Calculated properties

GGA-PBE run on pyrite-type iron diselenide, (001) slab, 5.7 Å thick (remark: doubtful) finished: ionization energy = 4.5 eV
HSE06@PBE run on ordered Ge0.25Si0.75 (P3m1, #156), (11-20) slab, 3.9-Å-thick slab passivated with hydrogen finished: ionization energy = 6.0 eV
DFT-LDA run on PbZnSSe (P63mc), (10-10) surface, 10.2 Å film finished: ionization energy = 5.5 eV
GGA-PBEsol run on GaAlO3 (R-3), (10-11) surface, 4.0 Å film finished: ionization energy = 6.2 eV
DFT-LDA run on WMo2S3Se3 (Cm, #8), 2D slab, 1-layer (remark: doubtful) finished: ionization energy = 5.3 eV
GGA-PBEsol run on AuLiTe4 (gold lithium telluride) (P2/c, #13), (010) slab, 8.8 Å thick finished: ionization energy = 4.3 eV
PBEsol+D3 run on CsGaS2-mC16, (001) slab, 16.6 Å thick finished: ionization energy = 5.0 eV
r²SCAN run on ordered Al0.2Sc0.8N (I4/m, #87), (100) slab, 6.9 Å thick finished: ionization energy = 3.7 eV
GGA-PBE run on In2GaPAs2 (Imm2, #44), (100) slab, 8.4 Å thick finished: ionization energy = 5.0 eV
DFT-LDA run on Ba-Sn compound Ba2Sn (Pnma, #62), (010) slab, 11.4 Å thick finished: ionization energy = 1.6 eV
GGA-PBEsol run on MgCdI3Cl, sheet finished: ionization energy = 6.2 eV
optB88-vdW run on Ga3P3H2 (R3m, #160), 2D slab, 2-layer (remark: doubtful) finished: ionization energy = 3.0 eV
GGA-PBEsol run on In3P2As (Imm2), (010) surface, 12.6 Å film finished: ionization energy = 5.1 eV
r²SCAN run on PbCd4S5 (lead cadmium sulfide) (C2/m, #12), (010) slab, 5.8 Å thick finished: ionization energy = 4.9 eV
rVV10 run on Nb2S5 (niobium sulfide) (Pmmn, #59), 2D slab, 2-layer finished: ionization energy = 6.7 eV
GGA-PBEsol run on TlIn2I3 (thallium indium iodide), 2D slab finished: ionization energy = 5.0 eV
PBE+D3 run on Al6As5P (Cm, #8), (010) slab, 18.1 Å thick finished: ionization energy = 5.4 eV
rSCAN run on corundum-type gallium oxide, (0001) slab, 9.0 Å thick finished: ionization energy = 7.4 eV
GGA-PBEsol run on Li2Ag2Cl3Br (R3m), (11-20) surface, 5.7 Å film finished: ionization energy = 5.6 eV
rev-vdW-DF2 run on ordered Hf0.8Zr0.2Se2 (C2/m, #12), 2D slab, 2-layer finished: ionization energy = 5.7 eV
GGA-PBE run on rock-salt YN (Fm-3m), (001) surface, 12.3 Å film finished: ionization energy = 3.2 eV
GGA-PBEsol run on Si3N4, (0001) film, about 7 Å thick, with Sb for the outermost N finished: ionization energy = 5.3 eV
r²SCAN run on wurtzite cadmium sulfide, (10-10) slab, 7.3 Å thick finished: ionization energy = 6.2 eV [measured: CdS (P63mc): ionisation energy = 7.26 eV (photoemission)]
rSCAN run on Ga2AlP2As (P3m1, #156), (11-20) slab, 5.9 Å thick finished: ionization energy = 5.7 eV
DFT-LDA run on ordered Ge2.5Si1.5C (Cm, #8), (010) slab, 7.3 Å thick finished: ionization energy = 5.0 eV
GGA-PBE run on ordered In0.8Al0.2P0.8Sb0.2 (Cm, #8), (010) slab, 8.4 Å thick finished: ionization energy = 5.1 eV
DFT-LDA run on BiInS3 (bismuth indium sulfide), 2D slab (remark: doubtful) finished: ionization energy = 6.4 eV
r²SCAN run on CrCS (Pmn2_1, #31), (100) slab, 4.3 Å thick (remark: doubtful: the cell's symmetry or starting geometry may have kept it from a lower structure) finished: ionization energy = 4.6 eV
HSE06@PBE run on HfPtS4 (hafnium platinum sulfide) (P2/m, #10), 2D slab, 1-layer (remark: doubtful: the cell's symmetry or starting geometry may have kept it from a lower structure) finished: ionization energy = 6.5 eV
DFT-LDA run on ordered CdS0.5Se0.5 (R3m, #160), (11-20) slab, 4.3 Å thick finished: ionization energy = 6.1 eV
GGA-PBE run on ordered Sr0.5Ca0.5TiO3 (I-42m, #121), (100) slab, 10.8 Å thick finished: ionization energy = 6.1 eV
HSEsol run on Bi2OS2 (P4/nmm), sheet, 2 layers finished: ionization energy = 5.4 eV